First-principles data

Compound; Symmetry; Case; measured; Theory; Remark; Result
Mg₂Sn₂P₃Sb; C2, No. 5; -; -; DFT (PBEsol); -; calculated bandgap 0.78 eV
Mg₃CoAu₂; P4/mmm, No. 123; -; -; DFT (PBEsol); -; V/N 15.9 A^3/atom
Cs₂ScI₅; P4/mmm, No. 123; uniaxial strain ε = +1.5% along [001]; -; r2SCAN meta-GGA; doubtful; hole eff. mass (directional harmonic avg.) 0.919 m_e
MoPt₂; Immm, No. 71; -; -; r2SCAN+SOC; -; "electronic density of states near the Fermi level (within about 0.2 eV) 0.598 states/eV per atom; ⟨vF⟩ 5.212 10⁵ m/s"
In8As7Sb; P-4m2; +2.4% biaxial strain in the (001) plane; -; r2SCAN+D3(BJ)-ATM; -; "strain energy per atom 6.968 meV per atom; avg. in-plane stress (+ = tension) 1.611 GPa"
MgCoCu₂B; P4/mmm, No. 123; -; -; vdW-DF; -; electronic density of states near the Fermi level (within about 0.2 eV) 0.625 states/eV per atom
Ag₂CuSiO₄; I4̄, No. 82; -; -; DFT (PBEsol); -; formation energy per atom -1.15 eV per atom
VSe; P6₃/mmc, No. 194; -; volume 16.59 Å³/atom (diffraction); r2SCAN meta-GGA; not the ground state; V/N 19.3 A^3/atom
HfVSi; P-62m; -; -; r2SCAN meta-GGA; -; "electronic density of states near the Fermi level (within about 0.2 eV) 0.923 states/eV per atom; spin polarisation near the Fermi level 35.76 %; largest local spin magnetic moment μ_spin 1.235 Bohr magnetons"
C₄H₈N₂O₂Se; P1̄, No. 2; +0.5% isotropic strain within the (010) plane; -; DD-r2SCANH; -; calculated direct band gap 5.024 eV
Hf₃AuN; Pm3̄m, No. 221; -2% isotropic strain within the (110) plane; -; OFR2; -; calculated bandgap 0.00 eV
Mg₈Pt₄Pd₂LiZn; P2/m, No. 10; -; -; DFT (PBEsol); -; electronic density of states near the Fermi level (within about 0.4 eV) 0.326 states/eV per atom
C4H6N2Te2Ge; Pmmn; at 3 GPa; -; CAM-B3LYP+SOC; -; calculated direct band gap 5.571 eV
RhCo₂Cu₂Al; Imm2, No. 44; -; -; HSE06 hybrid DFT; -; "electronic density of states near the Fermi level (within about 0.2 eV) 0.248 states/eV per atom; spin polarisation near the Fermi level -8.06 %; largest local spin magnetic moment μ_spin 2.184 Bohr magnetons"
Ag2InAlSSe3; P1; -; -; HSE06 hybrid DFT; -; calculated bandgap 1.81 eV
Hf₂NbTe₆; C2/m, No. 12; -; -; rev-vdW-DF2; -; V/N 29.4 A^3/atom